Computed values

Calculations on Ga5P4As (I-4m2) with PBEsol yield a static dielectric constant κ of 13.2.
Calculations on MgCd5S6 (Cm) (-2.4% biaxial strain in the (010) plane) with PBEsol (remark: doubtful) yield a static dielectric constant κ of 8.9.
With PBEsol, we obtain for Al2Se2Te (I4_1md) (ε_[100] = -3%, uniaxial) a static dielectric constant κ of 8.8.
Calculations on Al3InAs4 (P-43m) (under an applied pressure of 3 GPa) with r²SCAN yield a static dielectric constant κ of 10.8.
With PBEsol, we obtain for Sr2ZnTe2F2 (P-4m2) (+2.4% (100) biaxial strain) a static dielectric constant κ of 13.8.
As measured, RbNbO3 (Amm2) has a static permittivity of 76 (powder, 200 K, dielectric measurement). Calculations on RbNbO3 (rubidium niobate) (R3m) with PBEsol yield a static dielectric constant κ of 26.1.
With PBEsol, we obtain for Ba2WO5 (Pnma) (+3% uniaxial strain along [001]) a static dielectric constant κ of 50.5.
Calculations on In2Al3As3P2 (R3m) (-1% (0001) biaxial strain) with r²SCAN yield a static dielectric constant κ of 11.0.